| formula | symmetry | case | functional | remark | result | experimental value |
|---|---|---|---|---|---|---|
| CsAg$_{2}$TlSe$_{2}$ | P-3m1, trigonal | - | GAM | - | bulk modulus B 23 GPa | - |
| Sb$_{2}$As$_{2}$Se$_{3}$Te$_{3}$ | R3m, rhombohedral | - | r2SCAN+D3(BJ) | - | calculated band gap 0.34 eV | - |
| MnPtSe3S | Pm | spins parallel | r2SCAN+rVV10 | - | volume per atom 20.8 A^3/atom | - |
| LaLuSb$_{2}$ | P4/mmm, tetragonal | - | PBEsol | - | formation enthalpy -1.07 eV per atom | - |
| SnSiCo$_{6}$Ge$_{4}$ | P6/mmm, hexagonal | - | PBEsol | - | formation enthalpy -0.29 eV per atom | - |
| Rb$_{2}$K$_{2}$ZnBi$_{2}$ | R-3m, rhombohedral | - | WC | - | calculated min. direct gap 0.575 eV | - |
| BaSr$_{3}$O$_{3}$ | Imm2, orthorhombic | +1% biaxial strain in the (001) plane | PBEsol+D3(BJ) | doubtful: the gap is so narrow that the bands may be inverted | m$_{h}$* (harmonic average over directions) 0.526 m₀ | - |
| CsLiZrF$_{6}$ | P312, trigonal | - | PET-MAD-S 1.6 (machine-learned potential) | - | elastic modulus C$_{44}$ 12.39 GPa; polycrystalline Poisson's ratio ν (Hill average) 0.322; longitudinal wave velocity of the polycrystalline aggregate 3.472 km s⁻¹; isotropic aggregate V$_{S}$ 1.780 km s⁻¹; Debye temperature (elastic) 224.5 K | - |
| InAl$_{3}$PAs$_{3}$ | Pmm2, orthorhombic | - | HSE06 | - | volume per atom 23.5 A^3/atom | - |
| Ga$_{5}$P$_{2}$As$_{2}$Sb | C2, monoclinic | - | MACE-MPA-0 (machine-learned potential) | - | formation enthalpy -0.34 eV per atom | - |
| ilmenite-type ZnTiO$_{3}$ | R-3, rhombohedral | - | r2SCAN | - | m$_{h}$* (harmonic average over directions) 1.438 m₀ | - |
| AuPd$_{2}$CuSn$_{2}$ | P3m1, trigonal | - | HSE06 | - | formation enthalpy -0.38 eV per atom | - |
| ScInS$_{3}$ | Cmc2$_{1}$, orthorhombic | - | r2SCAN+D3(BJ) | - | volume per atom 23.2 A^3/atom | - |
| zinc-blende HgSe | F-43m, cubic | +2.4% shear strain between [110] and [001] | MS0 | - | energy difference ΔE with respect to the unstrained lattice 1.211 meV per atom; shearing stress 0.560 GPa | - |
| Nb$_{5}$Sn | Cmmm, orthorhombic | - | HSE06 | - | Debye temperature (elastic) 326.9 K | - |
| Mg2GdAg | I4/mmm | at 3 GPa | PBEsol+U | - | volume per atom 20.4 A^3/atom | - |
| AuS2I | C2221 | - | rev-vdW-DF2 | doubtful | m$_{h}$* (harmonic average over directions) 1.512 m₀ | - |
| C8H16N2O8S2 | P-1 | - | HSE06+D3 | - | first-shell S bond distance (max.) 1.339 Å | - |
| NaLiGeTeO6 | R3 | +2% biaxial strain in the (0001) plane | PBEsol | - | energy difference ΔE with respect to the unstrained lattice 8.681 meV per atom; average in-plane normal stress (+ tensile, − compressive) 6.097 GPa | - |
| TiMo$_{5}$Ir$_{2}$ | P-4m2, tetragonal | +4.5% uniaxial strain along [100] | MACE-MPA-0 (machine-learned potential) | - | energy difference ΔE with respect to the unstrained lattice 24.73 meV per atom; uniaxial stress σ (positive in tension) 11.56 GPa | - |
| FeIr$_{2}$Zn | R-3m, rhombohedral | spins tetrahedral | LDA | doubtful | DOS within ~0.4 eV of E$_{F}$ 0.947 states/eV per atom; energy difference E − E(ferromagnetic start) 62.40 meV per Fe atom | - |
| Ca$_{4}$Zr$_{3}$O$_{10}$ | I4/mmm, tetragonal | - | r2SCAN | - | volume per atom 14.1 A^3/atom | - |
| Pb2TeSe | Ima2 | on the lattice of In2TeSe | HSE06 | - | calculated band gap 0.00 eV | unstrained PbSe0.5Te0.5 (alloy, Fm-3m): band gap = 0.3 eV (300 K, optical gap) |
| Zr$_{5}$Al$_{2}$C$_{3}$ | R-3m, rhombohedral | - | MACE-MPA-0 (machine-learned potential) | - | min. optical phonon freq. at Γ (imag. as negative) 63.82 cm-1 | - |